* wurtzite ZnO [P63mc], (10-10) surface, 11.2 Å film: PBE valence band maximum below the vacuum level 5.78 eV [expt.: ionisation energy = 7.82 eV ((10-10) face)]
* ordered Sn₀.₅Ge₀.₅O₂ [P2₁/c], (001) slab, 9.8 Å thick film: HSE06 valence band maximum below the vacuum level 8.64 eV